## RbKN4 (C2/m), (010) surface, 8.9 Å film
DFT (LDA) results
remark: doubtful: it includes the strain energy of another functional's geometry
γ$_{surf}$: 0.4 J m-2

## titanium palladium nitride Ti$_{2}$PdN (R$\bar{3}$m, #166)
DFT-HSE06 results
remark: doubtful: the average over energy may be far from the value at the Fermi level itself, and can even change the other way
DOS within ~0.4 eV of E$_{F}$: 0.447 states/eV per atom

## NbSe$_{2}$ (niobium diselenide) (P$\bar{6}$m2, #187), tin atom occupying a selenium lattice site (site 4 of 4), 1 in 24
HSE06+D3(BJ) results
ΔE$_{sub}$: 1.3 eV

## scandium thallium bismuth sulfide ScTl$_{2}$BiS$_{4}$ (P2/m, #10)
DFT-HSE06 results
calculated largest eigenvalue gap in the neighborhood of the Fermi level: 1.190 eV
calculated HOMO-LUMO gap: 1.190 eV

## gold gallium selenide AuGaSe$_{2}$ (I$\bar{4}$2m, #121), (1 0 1)-oriented surface, 10.3 Å film
WC results
E$_{vac}$ − E$_{CBM}$: 4.2 eV

## Al (aluminum) (I4/mmm, #139), (1 1 0)-oriented surface, 16.0 Å film
AM05 results
remark: doubtful: it includes the strain energy of another functional's geometry
γ$_{surf}$: 1.2 J m-2
measured: Al (fcc, Fm-3m): mean surface energy 1.14 J/m²

## Sr3Co2O4Cl2 (I4/mmm)
DFT-r2SCAN results
lattice parameter a: 3.924 Å
c-axis lattice parameter: 22.65 Å
D$_{calc}$: 4.910 g/cc
nearest-neighbor distance averaged over all atoms: 2.330 Å
minimum nearest-neighbour distance: 1.972 Å
measured: a = 4.007, c = 22.282 Å (298 K)

## CsLaS2 (R-3m)
DFT-r2SCAN results
volume: 33 Å3/atom

## La-Zn-Sn compound La$_{3}$Zn$_{2}$Sn$_{2}$ (Immm, #71)
MACE-MPA-0 (machine-learned potential) results
enthalpy of formation: -0.6 eV per atom

## Ir-Co-Zn compound Ir$_{2}$CoZn (R3m, #160), (11$\bar{2}$0)-oriented surface, 6.7 Å film
DFT-PBEsol results
DOS within ~0.2 eV of E$_{F}$: 1.157 states/eV per atom
spin polarization P close to the Fermi level: -18.65 %
maximum atom-resolved spin moment: 1.775 μ_B

## Y-Pt-Pd-In compound YPtPdIn (F$\bar{4}$3m, #216)
DFT-PBEsol results
bulk modulus B: 130 GPa

## titanium telluride Ti$_{2}$Te$_{3}$ (C2/m, #12), (0 1 0)-oriented surface, 3.7 Å film
HSE12s results
E$_{vac}$ − E$_{VBM}$: 5.7 eV